Calculated properties

SrBeSbH (space group P3m1)
functional: r2SCAN meta-GGA
theoretical lowest direct bandgap: 2.392 eV

HfCaNa₂Te₄ (space group P2/m), at p = 4 GPa
functional: r2SCAN meta-GGA
theoretical lowest direct bandgap: 0.364 eV

Li₄OI₂ (space group I4/mmm)
functional: HSE06 hybrid DFT
theoretical lowest direct bandgap: 5.742 eV

GaInScN₃ (space group P3m1), [0001] axis strained by +1.5%, remaining dimensions unchanged
functional: BLYP
theoretical lowest direct bandgap: 1.561 eV

LuFrSe₂ (space group R-3m)
functional: DFT (PBEsol)
theoretical lowest direct bandgap: 1.836 eV

BaSrScAsO6 (space group F-43m)
functional: DD-PBE0
theoretical lowest direct bandgap: 5.586 eV

GaAg₂BO₄ (space group I-4), +1.5% equibiaxial strain in (001)
functional: mBJ
theoretical lowest direct bandgap: 2.196 eV

Sc2InAlN4 (space group Cmmm)
functional: r2SCAN meta-GGA
theoretical lowest direct bandgap: 1.330 eV

Al₃AsSb₂ (space group P6₃mc)
functional: HSE06 hybrid DFT
theoretical lowest direct bandgap: 0.988 eV
hole eff. mass (directional harmonic avg.): 0.252 mₑ

CdCs₂S₂ (space group Ibam), -0.8% equibiaxial strain in (010)
functional: DFT (PBEsol)
theoretical lowest direct bandgap: 2.437 eV

indium monoselenide (space group Pnnm)
functional: HSEsol
theoretical lowest direct bandgap: 1.661 eV
measured: InSe (rhombohedral, R3m): smallest direct gap = 1.35 eV

double perovskite TaLa₂NaO₆, -2.4% equibiaxial strain in (010)
functional: r2SCAN meta-GGA
theoretical lowest direct bandgap: 4.563 eV

RaMgPH (space group P3m1), +1% biaxial strain in the (0001) plane, other dimensions held
functional: HSE06 hybrid DFT
theoretical lowest direct bandgap: 3.015 eV
strain energy: 1.722 meV/atom
average in-plane stress (tensile positive): 1.277 GPa

Cs2H2FCl3 (space group Fmm2), -1.2% uniaxial strain along [100]
functional: M06-SX
theoretical lowest direct bandgap: 6.196 eV

rubidium lithium molybdate (space group I-4)
functional: DFT (PBEsol)
theoretical lowest direct bandgap: 4.654 eV

AlAcK₂Se₄ (space group P2/m)
functional: DFT (PBEsol)
theoretical lowest direct bandgap: 0.686 eV

SnGeSi₄ (space group I-4m2)
functional: PBE0
theoretical lowest direct bandgap: 1.539 eV

Bi₂SrBaO₂Te₃ (space group Cm)
functional: r2SCAN meta-GGA
theoretical lowest direct bandgap: 1.538 eV

h-boron nitride, +4.5% shear deformation between [0001] and [1-100]
functional: DD-PBE0
theoretical lowest direct bandgap: 6.674 eV
measured: BN (hexagonal (h-BN), P63/mmc): smallest direct gap = 6.4 eV (film, 300 K, photocurrent spectroscopy)

Tl₂MgSiSe₄ (space group I-42m), in the unit cell of MgTl₂SiTe₄
functional: HSE06 hybrid DFT
theoretical lowest direct bandgap: 1.541 eV

BTaO₄ (space group F-43m)
functional: HISS+SOC
theoretical lowest direct bandgap: 7.158 eV

Mg3Cd3S5Se (space group P3m1)
functional: vdW-DF3-opt2
theoretical lowest direct bandgap: 1.521 eV

SnTiZn₂O₆ (space group R3), in the unit cell of Zn₂HfSnO₆
functional: evGW0@r2SCAN
theoretical lowest direct bandgap: 4.637 eV

BeCd4S5 (space group I-4m2)
functional: r2SCAN meta-GGA
theoretical lowest direct bandgap: 1.818 eV

Nb₂S₅ (space group Fdd2)
functional: HSE06 hybrid DFT
theoretical lowest direct bandgap: 1.445 eV

Fr₂AsCl₅ (space group I4mm), +1.5% equibiaxial strain in (001)
functional: r2SCAN meta-GGA
theoretical lowest direct bandgap: 3.713 eV

lithium hexafluoroniobate (space group Fm-3m)
functional: r2SCAN meta-GGA
theoretical lowest direct bandgap: 5.881 eV

CsAgSe (space group P4/nmm)
functional: r2SCANh
theoretical lowest direct bandgap: 1.776 eV

high-pressure clinoenstatite (magnesium metasilicate) (space group C2/c), -1.5% equibiaxial strain in (001)
functional: HSE06 hybrid DFT
theoretical lowest direct bandgap: 6.849 eV
strain energy: 3.188 meV/atom
average in-plane stress (tensile positive): -3.481 GPa
measured: unstrained MgSiO3 (enstatite, Pbca): band gap = 8.8 eV (300 K, normal-incidence specular reflectance)

TiCa₂GeO₆ (space group Fm-3m)
functional: DFT (PBEsol)
theoretical lowest direct bandgap: 2.867 eV

Mg6S2Te3Se (space group P1)
functional: HISS
theoretical lowest direct bandgap: 3.544 eV

Cd₂CaK₂Te₄ (space group C2/m)
functional: PBEsol+D3
theoretical lowest direct bandgap: 1.253 eV